First-principles data

tetragonal Ba$_2$AgS$_2$Br$_2$ (space group No. 139); anisotropic Eliashberg theory in PBEsol; anisotropic Eliashberg T$_c$ 0.0 K
monoclinic PbSi$_2$O$_6$ (space group No. 5); HSE06; calculated electronic band gap 3.52 eV
Na2Ni3S4 (space group R-3m); r2SCAN (remark: without LO-TO splitting); highest Γ-point phonon frequency 388 cm-1
Re3N (space group R3m); r2SCAN; mean atomic volume 12.2 Å³/atom
Rb2PtI6 (space group I4/m); HSE06; calculated electronic band gap 1.43 eV; vs experiment: Rb2PtI6 (Fm-3m): optical gap 1.33 eV (powder)
hexagonal BaBeSi (barium beryllium silicide) (space group No. 187); r2SCAN; mean atomic volume 24.2 Å³/atom
orthorhombic NaSrPt intermetallic (space group No. 62); PBEsol; magnetic moment per atom 0.00 μB per atom
tetragonal Ta$_4$NiB (tantalum nickel boride) (space group No. 124); r2SCAN; formation energy -0.41 eV atom⁻¹
Mg3Hg2In (space group Pmma); r2SCAN, from the optical spectrum; free-carrier plasma frequency ω$_p$ 7.60 eV
rhombohedral Hg$_4$Tl$_2$In intermetallic (space group No. 166); r2SCAN; calculated electronic band gap 0.00 eV
trigonal Ru$_2$BH (space group No. 156); a learned potential, on a structure that the potential relaxed and DFT didn't; volume after relaxation with a machine-learning interatomic potential instead of DFT 8.87 Å³/atom; formation energy from a machine-learning potential on its own relaxed structure without DFT relaxation -0.089 eV atom⁻¹; MLIP energy above competing phases (MLIP-relaxed structure, no DFT relaxation) 83 meV per atom
BaGaPbH (space group P3m1); HSE06; calculated electronic band gap 0.00 eV
Na2ZnSnS4 (space group I-4); GW (G0W0@r2SCAN); calculated electronic band gap 3.72 eV; vs experiment: band gap 3.1 eV (tetragonal)
monoclinic KTe$_2$O$_6$ (space group No. 12); r2SCAN; electron effective mass m* 1.22 m₀
cubic Th$_4$Ge$_3$ (thorium germanide) (space group No. 220); r2SCAN; pressure coefficient of the highest zone-center phonon frequency 2.93 cm⁻¹ per GPa; Grüneisen parameter γ of the highest Γ-point mode 1.33; pressure slope dν/dP of the highest-wavenumber Raman band 2.93 cm⁻¹ per GPa; γ$_{min}$ for Γ-point modes with ω > 50 cm⁻¹ 0.63; bulk modulus under hydrostatic pressure 85 GPa; highest Γ-point phonon frequency without LO–TO splitting 187 cm-1
2H-CdI2 (space group P-3m1); r2SCAN; electron effective mass for density of states calculations 1.87 m₀; minimum directional electron effective mass 0.44 m₀; m*$_e$ along the heaviest axis 0.93 m₀; energy separation to the next conduction band at the CBM 2.83 eV; m*$_{DOS}$,h 5.30 m₀; minimum eigenvalue of the hole effective-mass tensor 0.76 m₀
CsPS4 (space group C2/m); r2SCAN+rVV10; volumetric mass density 2.82 g cm⁻³; energy relative to competing phases 29 meV per atom; crystal binding energy relative to isolated atoms 3.45 eV atom⁻¹
triclinic KBiTi$_2$O$_6$ (potassium bismuth titanium oxide) (space group No. 1); r2SCAN; total (electronic + ionic) dielectric constant 72.9; vs experiment: K0.5Bi0.5TiO3 (alloy, tetragonal perovskite, P4mm): static permittivity 508 (ceramic, 298 K, at 1 kHz, unpoled, 2 mol% MnO2 added, 94.8% dense)
perovskite BaZrS$_3$ (space group No. 62); r2SCAN+rVV10; frequency of the lowest-lying optical mode 54 cm-1; wavenumber of the highest vibrational mode at the Brillouin zone center with TO–LO splitting 429 cm-1
CaPdHg2In2 (space group Pmma); a learned potential, at 300 K with vibrations, on a structure that the potential relaxed and DFT didn't; volume at room temperature from a machine-learned potential including vibrational effects 22.64 Å³/atom
tetragonal LiPdSn$_4$ intermetallic (space group No. 140); r2SCAN, from the optical spectrum; free-carrier plasma frequency ω$_p$ 5.31 eV
hexagonal CaCu$_2$Al$_3$ intermetallic (space group No. 191); r2SCAN+rVV10; volumetric mass density 4.09 g cm⁻³; crystal binding energy relative to isolated atoms 3.97 eV atom⁻¹; density of states at the Fermi energy 0.25 per eV per atom
rhombohedral Ti$_4$CO$_2$N (space group No. 166); PET-OMat, quasi-harmonic to first order (on a structure that the potential relaxed and DFT didn't); MLIP-predicted CLTE at room temperature, averaged over the three axes 8.0 ppm/K; mean α$_L$ (ML potential, 300–1000 K) 9.6 ppm/K; thermodynamic Grüneisen parameter at room temperature computed with a machine-learned interatomic potential 1.61; axial thermal expansivity along a at room temperature using a machine-learned force field 9.2 ppm/K; MLIP-predicted axial thermal expansion coefficient α$_b$ at room temperature 9.2 ppm/K; axial thermal expansivity (1/c)(dc/dT) at room temperature from an ML potential 5.5 ppm/K
LiMgCdIn (space group I-4m2); r2SCAN, for the best-conducting or the mean polarisation; lowest plasmon energy for the most conductive or the average polarisation 10.81 eV